First-principles data

Task: estimate the HSE06 result for cubic BaSnO3.
Answer: volume 14.0 Å³ per atom
Measurements on it find a volume of 13.87 Å³/atom (diffraction).

Task: estimate the MACE-MPA-0 (machine-learned potential) result for NbCo2Sn [Fm-3m].
Answer: volume 14.5 Å³ per atom
When it is measured, the volume is 14.56 Å³/atom (diffraction).

Q: What does LDA give for CdZn2S2Te [P3m1, No. 156]?
A: The volume is 23.4 Å³ per atom.

Task: estimate the PBEsol result for CsIn2NbTe4 [I-42m, No. 121].
Answer: volume 36.8 Å³ per atom

Task: estimate the MS0 result for kesterite Cu2CdGeS4 [I-4].
Answer: volume 19.9 Å³ per atom
Experimentally, Cu2CdGeS4 (Pmn21) has a volume of 19.85 Å³/atom (diffraction).

Task: estimate the PBEsol result for Pd2AgZn [Fm-3m, No. 225].
Answer: volume 14.7 Å³ per atom

Task: estimate the PET-OMat-S (machine-learned potential) result for Ca6AgAuIn4 [I4/mmm, No. 139] (remark: doubtful: it relaxed to a cell whose proportions differ from the given one's by over 8%).
Answer: volume 27.3 Å³ per atom

Task: estimate the r2SCAN result for Hf3N4 [C2/m, No. 12].
Answer: volume 13.1 Å³ per atom
Experimentally, Hf3N4 (I-43d) has a volume of 10.75 Å³/atom (diffraction).

Task: estimate the r2SCAN result for ZrAuZn [Amm2].
Answer: volume 17.7 Å³ per atom

Q: What does PBEsol give for BeZnGe2Bi4 [I-4, No. 82]?
A: The volume is 29.4 Å³ per atom.

Q: What does PBEsol give for Ti3N4 [Pnma, No. 62]?
A: The volume is 9.8 Å³ per atom.

Task: estimate the PET-OMAD-S (machine-learned potential) result for scheelite-type CaMoO4 [I41/a, No. 88].
Answer: volume 12.8 Å³ per atom
Measurements on it find a volume of 12.98 Å³/atom (diffraction).

Task: estimate the LDA result for Ti3In2 [R-3m, No. 166].
Answer: volume 17.8 Å³ per atom

Task: estimate the r2SCAN+SOC result for Hf2N [P-3m1, No. 164].
Answer: volume 15.5 Å³ per atom

Task: estimate the TM result for SrInN [P4/nmm, No. 129].
Answer: volume 20.5 Å³ per atom

Q: What does PBEsol give for L10 MnPd [P4/mmm] (-0.5% biaxial strain in the (001) plane)?
A: The volume is 13.9 Å³ per atom.
In experiments on unstrained MnPd (P4/mmm), the volume is 14.84 Å³/atom (diffraction).